AlZn₂Pd₅ in I4/mmm, No. 139 was studied in PBEsol, where its calculated bandgap energy equals 0.00 eV.
The (100) facet of AlGaSrSe₄ in P4/nbm, No. 125 (7.7 Å thick) was studied in HSE06, where its calculated bandgap energy equals 3.44 eV.
Within r2SCAN+rVV10, a two-dimensional (2D) nanosheet of Ni₂Se₃S in C2/m, No. 12 (2 monolayers) is found to have a calculated bandgap energy of 0.00 eV.
The (112̄0) facet of SnRh₂Mg₄Ge in P6̄m2, No. 187 (8.8 Å thick) was studied in HSE06, where its calculated bandgap energy equals 0.00 eV.
The (100) facet of PdCoCaGe₂ in I4̄m2, No. 119 (8.1 Å thick) was studied in HSE06, where its calculated bandgap energy equals 0.00 eV.
The (100) facet of SnNb₂Hf in P2₁/m, No. 11 (4.2 Å thick) was studied in PBEsol+DMFT, where its calculated bandgap energy equals 0.00 eV.
Zr₄C₂SbS in P6̄m2, No. 187 was studied in r2SCAN+SOC, where its calculated bandgap energy equals 0.00 eV.
The (110) surface of ZrAg4 in I4/m (18.5 Å film) was studied in HSE06, where its calculated bandgap energy equals 0.00 eV.
Within r2SCAN, MoWCl6Br2 in Imm2 is found to have a calculated bandgap energy of 0.22 eV.
Within HSE06, the (101̄1) facet of platinum (Pt) in P6₃/mmc, No. 194 (8.6 Å thick) is found to have a calculated bandgap energy of 0.00 eV. Experimentally, bulk Pt (Fm-3m) has a band gap of 0 eV (a metal, no gap).
Within BLYP, SnAuPd₅Cu in Amm2, No. 38 is found to have a calculated bandgap energy of 0.00 eV.
Within r2SCAN, the (010) surface of GeSiO4 in Cmmm (9.2 Å film) is found to have a calculated bandgap energy of 2.82 eV.
Within HSEsol, K2CuVS4 in Fddd is found to have a calculated bandgap energy of 2.26 eV.
niobium oxide dibromide (NbOBr₂) in C2, No. 5 was studied in HISS, where its calculated bandgap energy equals 2.29 eV.
Within SG4, Pd3AuZn in C2/c is found to have a calculated bandgap energy of 0.00 eV.
Within HSE06, the (100) surface of HfZrTi2As2 in I4mm (5.6 Å film) is found to have a calculated bandgap energy of 0.00 eV.